First-principles data

PbSn2S3 (No. 164) (uniaxially strained by -2.25% along [1-100]) was studied in r2SCAN meta-GGA, where its mean atomic volume equals 25.0 Å³ per atom.
ordered Ba0.5Sr0.5O (No. 123) was studied in rigid-ion Morse (force field), where its mean atomic volume equals 19.0 Å³ per atom.
Within HISS, Cu3IrIn8 (No. 221) (pressure: 1.5 GPa) is found to have a mean atomic volume of 20.6 Å³ per atom.
Within BEEF-vdW, In3S4 (No. 65) (uniaxially strained by -2% along [010]) is found to have a mean atomic volume of 23.6 Å³ per atom. In the lab, unstrained In3S4 (Fd-3m) shows a volume of 22.02 Å³/atom (diffraction).
Within MACE-MPA-0 (machine-learned potential), VO2 (Pa-3) is found to have a mean atomic volume of 9.6 Å³ per atom. As measured, VO2 (P21/c) has a volume of 9.84 Å³/atom (diffraction).
Within HSE06+D3, In4S4TeSe (No. 8) is found to have a mean atomic volume of 25.2 Å³ per atom.
Within MS-PBEl, KCo2Se2 (No. 139) (remark: doubtful: it relaxed to a cell whose proportions differ from the given one's by over 8%) is found to have a mean atomic volume of 21.5 Å³ per atom.
Within GGA-PBEsol, RhNiAgIn3 (No. 38) (+1% biaxial strain parallel to (001)) is found to have a mean atomic volume of 16.9 Å³ per atom.
Within GGA-PBEsol, strontium peroxide (No. 62) (+0.8% biaxial strain parallel to (001)) is found to have a mean atomic volume of 17.2 Å³ per atom. Measurements on unstrained SrO2 (I4/mmm) find a volume of 13.76 Å³/atom (diffraction).
Nb5Ag (No. 65) (uniaxially strained by -0.8% along [001]) was studied in r2SCAN meta-GGA, where its mean atomic volume equals 17.8 Å³ per atom.
Within PET-OMAD-S (machine-learned potential), Hg4Be3Se2Te5 (No. 160) is found to have a mean atomic volume of 27.3 Å³ per atom.
Within r2SCAN meta-GGA, NiAgCu2In2 (No. 156) is found to have a mean atomic volume of 15.3 Å³ per atom.
Hf4AgIn3 (No. 139) (+2% biaxial strain parallel to (100)) was studied in PET-OMat-S (machine-learned potential), where its mean atomic volume equals 21.4 Å³ per atom.
AuGaS2 (No. 122) was studied in HSE06 hybrid DFT, where its mean atomic volume equals 21.2 Å³ per atom.
Within PET-OMat-S (machine-learned potential), PdAgZnGa (No. 216) is found to have a mean atomic volume of 15.6 Å³ per atom.
ordered ZnP0.5As1.5 (No. 36) was studied in GGA-PBEsol, where its mean atomic volume equals 21.4 Å³ per atom.